Compound  Space group  Method  Result  observed
Co7Ir3  Amm2  DFT (r2SCAN)  Fermi-level DOS including spin-orbit effects 0.95 per eV per atom; cohesive energy including spin-orbit coupling 5.11 eV per atom  -
Ba4Mg3Al  P4/mmm  DFT (r2SCAN)  unscreened Drude ħω_p 3.21 eV; minimum principal-axis bare plasma energy ħω_p,min 2.50 eV; position of the lowest plasmon resonance 8.51 eV; quasi-static Q_LSPR (−ε_1/ε_2) at 633 nm 0.17; solar-weighted absorptance of an optically thick sample 41 %; luminous transmittance of a 10 nm thick film 36 %  -
Ba2TbAg5S6  C2/m  DFT (r2SCAN)  m_e* 0.56 mₑ  -
LuMnO3  Pnma  r2SCAN+U  calculated bandgap energy 0.54 eV  LuMnO3 (P63cm): band gap 1.1 eV (single crystal, onset of optical conductivity)
K2H2P2O6·2H2O  P21/c  r2SCAN + spin-orbit coupling  valence-band spin splitting 0.00 meV; valence-band spin-splitting constant 0.00 eV Å; conduction band spin-splitting energy 0.00 meV; spin-splitting coefficient α_CB 0.00 eV Å  -
C10H13ClN2O4  P21  hybrid DFT (HSE06)  calculated min. direct gap 3.63 eV; calculated band gap including spin-orbit coupling 3.59 eV  -
Hf5VSb2  I4/mcm  DFT (r2SCAN)  mean atoms-in-molecules (AIM) charge on Hf 0.90 e; mean atoms-in-molecules (AIM) charge on V -1.16 e; mean atoms-in-molecules (AIM) charge on Sb -1.67 e  -
CaHf8S16  P-3m1  r2SCAN+rVV10  density of states at the Fermi energy 0.34 per eV per atom  -
Ti4CuSi4  C2/m  DFT (r2SCAN)  nearest-neighbour Cu–Si distance 2.30 Å; nearest-neighbour Si–Si distance 2.35 Å; nearest-neighbour Ti–Si distance 2.53 Å  -
SrPdAu4  F-43m  DFT (r2SCAN)  Fermi-level DOS including spin-orbit effects 0.22 per eV per atom  -
WNiIr  Imm2  DFT (r2SCAN)  shear modulus μ 137 GPa; modulus of elasticity 360 GPa; transverse contraction ratio 0.31; mass per unit volume 17.8 g/cm3; bulk modulus of elasticity 320 GPa; A_U 1.2  -
LiFe(HPO3)2  I-42d  r2SCAN+U shifted to the HSE06 gap  absorption threshold for vertical transitions at α = 1 μm⁻¹ 4.14 eV; calculated energy difference ΔE (absorption onset minus band gap) 0.01 eV; absorption threshold for vertical transitions at α = 10 μm⁻¹ 4.21 eV; α_direct at λ = 589 nm 0.00 per μm; photovoltaic efficiency limit of a 0.5 μm film from direct optical transitions 0.0 %  -